Calculated properties

compound; symmetry; case; functional; remark; result; measured
tetragonal bismuth oxybromide; -; -1.5% isotropic strain within the (001) plane; DFT-LDA; -; "strong optical absorption onset E_onset at 10 μm⁻¹ 3.397 eV; reflectivity R(λ = 589 nm) 23.42 %; RI at 589 nm 2.876; optical extinction coefficient at a wavelength of 589 nm 0.000; RI at 193 nm 1.564; optical extinction coefficient at a wavelength of 193 nm 2.129"; BiOBr (layered BiOBr, P4/nmm): refractive index 2.2 (nanostructure, at 1550 nm, in the basal plane, spectral ellipsometry)
In4S2Se3Te; Pm; -; mTASK; -; "strong optical absorption onset E_onset at 10 μm⁻¹ 2.687 eV; reflectivity R(λ = 589 nm) 24.58 %; RI at 589 nm 2.954; optical extinction coefficient at a wavelength of 589 nm 0.184; RI at 193 nm 2.081; optical extinction coefficient at a wavelength of 193 nm 1.597"; -
chalcopyrite ZnSnP2; I-42d; -2% biaxial strain in the (001) plane; DFT (PBEsol); -; "strong optical absorption onset E_onset at 10 μm⁻¹ 1.785 eV; reflectivity R(λ = 589 nm) 41.55 %; RI at 589 nm 4.234; optical extinction coefficient at a wavelength of 589 nm 1.257; RI at 193 nm 1.266; optical extinction coefficient at a wavelength of 193 nm 2.566"; -
MgSnSi2O7; C2; -; r2SCAN meta-GGA; -; "strong optical absorption onset E_onset at 10 μm⁻¹ 5.716 eV; reflectivity R(λ = 589 nm) 7.105 %; RI at 589 nm 1.727; optical extinction coefficient at a wavelength of 589 nm 0.000; RI at 193 nm 1.937; optical extinction coefficient at a wavelength of 193 nm 0.367"; -
NaCdF3; Pm-3m; -; r2SCAN meta-GGA; -; "strong optical absorption onset E_onset at 10 μm⁻¹ 5.490 eV; reflectivity R(λ = 589 nm) 3.037 %; RI at 589 nm 1.422; optical extinction coefficient at a wavelength of 589 nm 0.000; RI at 193 nm 1.532; optical extinction coefficient at a wavelength of 193 nm 0.394"; -
cubic perovskite KYbF3; -; -; HSE06 hybrid DFT; -; "strong optical absorption onset E_onset at 10 μm⁻¹ 9.623 eV; reflectivity R(λ = 589 nm) 2.899 %; RI at 589 nm 1.410; optical extinction coefficient at a wavelength of 589 nm 0.000; RI at 193 nm 1.471; optical extinction coefficient at a wavelength of 193 nm 0.000"; -
chalcopyrite magnesium silicon arsenide; I-42d; -4.5% isotropic strain within the (100) plane; HSE06 hybrid DFT; -; "strong optical absorption onset E_onset at 10 μm⁻¹ 2.946 eV; reflectivity R(λ = 589 nm) 27.16 %; RI at 589 nm 3.177; optical extinction coefficient at a wavelength of 589 nm 0.001; RI at 193 nm 1.919; optical extinction coefficient at a wavelength of 193 nm 2.565"; -
Hg2Cd6S7Se; P3m1; on the lattice of Pb2Cd6S7Se; HSE06 hybrid DFT; -; "strong optical absorption onset E_onset at 10 μm⁻¹ 2.780 eV; reflectivity R(λ = 589 nm) 19.36 %; RI at 589 nm 2.513; optical extinction coefficient at a wavelength of 589 nm 0.351; RI at 193 nm 2.028; optical extinction coefficient at a wavelength of 193 nm 1.079"; -
ordered W0.75Mo0.25O3; I4mm; -; Hartree-Fock; -; "strong optical absorption onset E_onset at 10 μm⁻¹ 10.11 eV; reflectivity R(λ = 589 nm) 8.325 %; RI at 589 nm 1.811; RI at 193 nm 1.946; optical extinction coefficient at a wavelength of 193 nm 0.000"; -
strontium orthostannate; P42/ncm; ε_[001] = -0.5%, uniaxial; PBEsol0; -; "strong optical absorption onset E_onset at 10 μm⁻¹ 6.142 eV; reflectivity R(λ = 589 nm) 8.391 %; RI at 589 nm 1.816; optical extinction coefficient at a wavelength of 589 nm 0.000; RI at 193 nm 2.168; optical extinction coefficient at a wavelength of 193 nm 0.205"; -
SrBi2O6; P-31m; +1% uniaxial strain along [11-20]; r2SCAN meta-GGA; -; "strong optical absorption onset E_onset at 10 μm⁻¹ 2.799 eV; reflectivity R(λ = 589 nm) 16.31 %; RI at 589 nm 2.351; optical extinction coefficient at a wavelength of 589 nm 0.083; RI at 193 nm 2.148; optical extinction coefficient at a wavelength of 193 nm 0.611"; -
LaIn2BiSe4; P2/m; +2.4% biaxial strain in the (010) plane, other dimensions held; r2SCAN meta-GGA; -; "strong optical absorption onset E_onset at 10 μm⁻¹ 1.716 eV; reflectivity R(λ = 589 nm) 43.37 %; RI at 589 nm 4.503; optical extinction coefficient at a wavelength of 589 nm 1.234; RI at 193 nm 0.798; optical extinction coefficient at a wavelength of 193 nm 1.779"; -
cinnabar-type mercury selenide; -; sheared by +1.2% between the [11-20] and [1-100] axes; r2SCAN+rVV10; -; "strong optical absorption onset E_onset at 10 μm⁻¹ 2.222 eV; reflectivity R(λ = 589 nm) 37.96 %; RI at 589 nm 4.196; optical extinction coefficient at a wavelength of 589 nm 0.236; RI at 193 nm 1.081; optical extinction coefficient at a wavelength of 193 nm 1.712"; unstrained HgSe (F-43m): refractive index 3.46 (at 589 nm)
ordered CdS0.8Se0.2; I4/m; under uniaxial strain of +2% in the [001] direction, other dimensions fixed; HSE03; -; "strong optical absorption onset E_onset at 10 μm⁻¹ 2.917 eV; reflectivity R(λ = 589 nm) 26.42 %; RI at 589 nm 3.115; optical extinction coefficient at a wavelength of 589 nm 0.011; RI at 193 nm 1.593; optical extinction coefficient at a wavelength of 193 nm 1.930"; -
ordered Mg0.5Hg0.25Zn0.25S; Cm; +3% isotropic strain within the (010) plane; DFT-LDA; -; "strong optical absorption onset E_onset at 10 μm⁻¹ 2.601 eV; reflectivity R(λ = 589 nm) 21.85 %; RI at 589 nm 2.712; optical extinction coefficient at a wavelength of 589 nm 0.320; RI at 193 nm 2.231; optical extinction coefficient at a wavelength of 193 nm 1.580"; -
ordered In2Si1.5Ge0.5O7; R-3m; -; GW (G0W0 from PBE); -; "strong optical absorption onset E_onset at 10 μm⁻¹ 5.328 eV; reflectivity R(λ = 589 nm) 9.663 %; RI at 589 nm 1.902; optical extinction coefficient at a wavelength of 589 nm 0.000; RI at 193 nm 2.129; optical extinction coefficient at a wavelength of 193 nm 0.279"; -
ordered K0.5Rb0.5UO3; Fm-3m; ε_[111] = +1%, uniaxial; DFT (PBEsol); -; "strong optical absorption onset E_onset at 10 μm⁻¹ 3.116 eV; reflectivity R(λ = 589 nm) 17.39 %; RI at 589 nm 2.430; optical extinction coefficient at a wavelength of 589 nm 0.002; RI at 193 nm 1.813; optical extinction coefficient at a wavelength of 193 nm 1.177"; -
ordered RbAu3Sn0.5Si0.5; R3m; -; LAK; -; "strong optical absorption onset E_onset at 10 μm⁻¹ 0.923 eV; reflectivity R(λ = 589 nm) 41.80 %; RI at 589 nm 2.880; optical extinction coefficient at a wavelength of 589 nm 2.177; RI at 193 nm 1.178; optical extinction coefficient at a wavelength of 193 nm 1.393"; -
MgHg3Se2Te2; Cmm2; -; r2SCAN meta-GGA; -; "strong optical absorption onset E_onset at 10 μm⁻¹ 1.776 eV; reflectivity R(λ = 589 nm) 33.57 %; RI at 589 nm 3.350; RI at 193 nm 2.106; optical extinction coefficient at a wavelength of 193 nm 1.919"; -
Mg2TeO5; Cmcm; -; DFT (PBEsol); doubtful: two programs disagree under PBEsol; "strong optical absorption onset E_onset at 10 μm⁻¹ 3.819 eV; RI at 589 nm 1.961; RI at 193 nm 2.019"; -
GeZrO3; Pm-3m; -; mBJ; -; "strong optical absorption onset E_onset at 10 μm⁻¹ 3.233 eV; reflectivity R(λ = 589 nm) 21.87 %; RI at 589 nm 2.757; optical extinction coefficient at a wavelength of 589 nm 0.000; RI at 193 nm 1.559; optical extinction coefficient at a wavelength of 193 nm 1.800"; -
HfSeTe; I212121; -; B1WC; -; "strong optical absorption onset E_onset at 10 μm⁻¹ 2.697 eV; reflectivity R(λ = 589 nm) 21.80 %; RI at 589 nm 2.752; optical extinction coefficient at a wavelength of 589 nm 0.000; RI at 193 nm 1.701; optical extinction coefficient at a wavelength of 193 nm 1.566"; -
gallium dibromide; C2/m; -; HSE06 hybrid DFT; -; "strong optical absorption onset E_onset at 10 μm⁻¹ 3.882 eV; reflectivity R(λ = 589 nm) 12.17 %; RI at 589 nm 2.071; optical extinction coefficient at a wavelength of 589 nm 0.000; RI at 193 nm 2.192; optical extinction coefficient at a wavelength of 193 nm 1.050"; -
SbN9; R-3; -; HSE06+D3; -; "strong optical absorption onset E_onset at 10 μm⁻¹ 4.856 eV; reflectivity R(λ = 589 nm) 11.67 %; RI at 589 nm 2.038; optical extinction coefficient at a wavelength of 589 nm 0.000; RI at 193 nm 1.775; optical extinction coefficient at a wavelength of 193 nm 1.056"; -
silver aluminum sulfide; R3m; -; SCAN; -; "strong optical absorption onset E_onset at 10 μm⁻¹ 3.190 eV; reflectivity R(λ = 589 nm) 23.43 %; RI at 589 nm 2.876; optical extinction coefficient at a wavelength of 589 nm 0.002; RI at 193 nm 2.830; optical extinction coefficient at a wavelength of 193 nm 1.857"; AgAlS2 (chalcopyrite, I-42d): refractive index 2.3
Mg2CuGaSe4; I-4; at 2 GPa; HSE06 hybrid DFT; -; "strong optical absorption onset E_onset at 10 μm⁻¹ 3.457 eV; reflectivity R(λ = 589 nm) 17.89 %; RI at 589 nm 2.466; optical extinction coefficient at a wavelength of 589 nm 0.000; RI at 193 nm 2.619; optical extinction coefficient at a wavelength of 193 nm 1.218"; -
ε-iron monosilicide; P213; -3% isotropic strain within the (110) plane; mBJ; -; "strong optical absorption onset E_onset at 10 μm⁻¹ 0.953 eV; reflectivity R(λ = 589 nm) 50.52 %; RI at 589 nm 4.815; optical extinction coefficient at a wavelength of 589 nm 2.260; RI at 193 nm 2.848; optical extinction coefficient at a wavelength of 193 nm 2.342"; -
calcium magnesium tungstate; P21/c; -; r2SCAN meta-GGA; -; "strong optical absorption onset E_onset at 10 μm⁻¹ 4.068 eV; reflectivity R(λ = 589 nm) 14.53 %; RI at 589 nm 2.232; optical extinction coefficient at a wavelength of 589 nm 0.000; RI at 193 nm 1.394; optical extinction coefficient at a wavelength of 193 nm 0.674"; -
PbS; Cmcm; -; rev-vdW-DF2; -; "strong optical absorption onset E_onset at 10 μm⁻¹ 1.629 eV; reflectivity R(λ = 589 nm) 46.06 %; RI at 589 nm 4.918; RI at 193 nm 0.860; optical extinction coefficient at a wavelength of 193 nm 1.915"; PbS (Fm-3m): refractive index 4 (at 1000 nm)
magnesium zirconate; Amm2; -; DFT (PBEsol); -; "strong optical absorption onset E_onset at 10 μm⁻¹ 4.492 eV; reflectivity R(λ = 589 nm) 12.37 %; RI at 589 nm 2.085; optical extinction coefficient at a wavelength of 589 nm 0.000; RI at 193 nm 2.164; optical extinction coefficient at a wavelength of 193 nm 1.068"; -
Ge2Bi2S5; P-3m1; -1.2% isotropic strain within the (0001) plane; rev-vdW-DF2; -; "strong optical absorption onset E_onset at 10 μm⁻¹ 1.433 eV; reflectivity R(λ = 589 nm) 55.49 %; RI at 589 nm 5.914; optical extinction coefficient at a wavelength of 589 nm 2.311; RI at 193 nm 0.881; optical extinction coefficient at a wavelength of 193 nm 1.576"; -
ordered Sn0.25Ge0.5Si0.25Se2; P-4; -; HSE06 hybrid DFT; -; "strong optical absorption onset E_onset at 10 μm⁻¹ 2.875 eV; reflectivity R(λ = 589 nm) 25.63 %; RI at 589 nm 3.050; optical extinction coefficient at a wavelength of 589 nm 0.000; RI at 193 nm 1.952; optical extinction coefficient at a wavelength of 193 nm 2.119"; -